Computed values

Sc4PAsBi2 [P2/m], -3% biaxial strain in the (010) plane, other dimensions held by HSE => mean density of states in a window of roughly ±0.2 eV centred on E_F 0.153 states/eV per atom
1T-HfSe2 [P-3m1, #164] by RPA@r2SCAN => structural energy difference relative to the Pnma form -232.9 meV/atom
cubic KHgF3 [Pm-3m, #221] by SevenNet-l3i5 (machine-learned potential) => atomic volume 19.4 Å3/atom [experiment: KHgF3 (Cmmm): volume 17.15 Å³/atom (diffraction)]
rhombohedral SrPtCuZn [R3m, #160] by HSE => stiffness matrix element C13 21.30 GPa, stiffness matrix element C33 86.99 GPa, stiffness matrix element C44 14.29 GPa, Poisson's ratio ν_H in the Hill approximation 0.312, longitudinal wave velocity of the polycrystalline aggregate 3.472 km/s, transverse elastic wave velocity in the polycrystal 1.815 km/s
K2LiAg3V2O8 [P-4], +2% biaxial strain in the (001) plane by r²SCAN => atomic volume 14.7 Å3/atom
rhombohedral Sc2FeVO6 [R3, #146], biaxially strained by -2.4% in the (0001) plane by GGA-PBEsol (remark: doubtful) => total magnetic moment per atom 0.30 Bohr magnetons per atom
trigonal V5TaSiC3 [P3m1, #156] by DFT-LDA => total magnetic moment per atom 0.04 Bohr magnetons per atom
monoclinic Ag2GeS3 [Cc, #9], (001) biaxial strain, ε_∥ = +3%, ε_⊥ = 0 by GGA-PBEsol => mean distance to the closest neighbouring atom 2.345 angstrom, distance from silver to the closest atom in its first coordination shell 2.510 angstrom, maximum first-shell bond length around silver 2.622 angstrom
C12H12N2Te2 [P-1], at 6 GPa by HSE06+D3(BJ) => effective mass of electrons 0.69 mₑ
CaZn [Pm-3m] by r²SCAN => mean density of states in a window of roughly ±0.2 eV centred on E_F 0.622 states/eV per atom, mean carrier speed at the Fermi energy 7.046 10⁵ m/s, Hill shear modulus 24.98 GPa, Hill Young's modulus E_H 61.18 GPa, stiffness matrix element C11 58.79 GPa, stiffness matrix element C12 26.14 GPa
trigonal Ga2Al4As3Sb3 [P3m1, #156] by GGA-PBEsol => R(589 nm) 40.75 %, refractive index n (λ = 589 nm) 4.334, imaginary refractive index (589 nm) 0.898, refractive index n (λ = 193 nm) 0.869, imaginary refractive index (193 nm) 2.365
trigonal PbMg7S6Se2 [P3m1, #156] by r²SCAN => E_form -1.44 eV atom⁻¹
hexagonal IrGe [P6_3mc, #186] by GGA-PBEsol => E_form 0.32 eV atom⁻¹ [experiment: IrGe (Pnma): formation enthalpy -66.2 kJ/mol (by direct synthesis calorimetry)]
tetragonal BaSrTi2O6 [P4mm, #99] by GGA-PBEsol => lowest zone-centre optic mode frequency (negative when imaginary) -76.90 cm^-1, average ε_∞ 6.303, n_∞ (orientational average) 2.511, refractive index difference n_e − n_o -0.077 [experiment: Ba0.5Sr0.5TiO3 (alloy, Pm-3m): electronic permittivity 5.48 (298 K, square of refractive index, film deposited at 50% OMR, refractive index squared), refractive index 2.37 (film, at 600 nm, 298 K)]
hexagonal Fe6GaGe [P-6m2, #187], biaxially strained by -1% in the (0001) plane by r²SCAN => atomic volume 12.0 Å3/atom
tetragonal Rb2Ga2PbSn [P4mm, #99] by r2SCAN+D3(BJ) => refractive index n (λ = 589 nm) 2.727, refractive index n (λ = 193 nm) 0.413, imaginary refractive index (193 nm) 1.620
orthorhombic SO2 [Aea2, #41] by HSE06+BSE => binding energy of the lowest zero-momentum exciton 4.208 eV, lowest optically allowed excitonic transition energy 3.628 eV
TiNi2Zn [P4/mmm] by PBEsol+DMFT => long-time d-shell moment in the paramagnet (maximum over sites) 0.137 Bohr magnetons, largest instantaneous d-shell magnetic moment 1.628 Bohr magnetons, quasiparticle mass renormalisation 1.289
monoclinic C28H16N2 [C2/c, #15], [010], [001] shear strain component = +2.4% by rVV10 (remark: doubtful: the cell isn't fully relaxed) => effective mass of electrons 4.18 mₑ
tetragonal InPtAu6 [I4/mmm, #139] by MACE-MPA-0 (machine-learned potential) => atomic volume 18.1 Å3/atom
hexagonal SnC [P6_3mc, #186], uniaxial strain ε = -0.8% along [11-20] by DFT-LDA => directionally averaged hole effective mass (harmonic mean) 0.244 mₑ, E_strain 0.773 meV/atom, σ_uniaxial (tensile > 0) -1.934 GPa
monoclinic SiSe2 [P2_1/c, #14] by rev-vdW-DF2 => atomic volume 27.2 Å3/atom [experiment: SiSe2 (Ibam): volume 28.28 Å³/atom (diffraction)]
monoclinic SbAs5S3Se6 [Cm, #8], uniaxial strain ε = +3% along [100] by rev-vdW-DF2 => atomic volume 23.3 Å3/atom
orthorhombic K4Li2AlGaP4 [I222, #23] by r²SCAN => calculated bandgap energy 2.00 eV
cubic Sc2GeO4 [Fd-3m, #227], under 8 GPa by PET-OMat-S (machine-learned potential) => atomic volume 12.7 Å3/atom
Ta3Cr2 [I4/mmm] by PBEsol+DMFT => calculated bandgap energy 0.00 eV
Rh5Pd2Zn [I4/mmm], on the lattice of Pt5Pd2Zn by GGA-PBEsol => mean density of states in a window of roughly ±0.2 eV centred on E_F 1.569 states/eV per atom
orthorhombic La2Fe2Ag [Cmmm, #65] by GGA-PBEsol => calculated bandgap energy 0.00 eV
rhombohedral CoPdSi4 [R-3m, #166] by HSE => calculated bandgap energy 0.00 eV
tetragonal MoPt5Cu4 [P4/mmm, #123], biaxially strained by -1% in the (001) plane by GGA-PBEsol => atomic volume 13.5 Å3/atom
rhombohedral Hg4CdSe2Te3 [R3m, #160] by MACE-MPA-0 (machine-learned potential) => lowest zone-centre optic mode frequency (negative when imaginary) 18.25 cm^-1
SnGeS4, sheet by HSE => EA 5.30 eV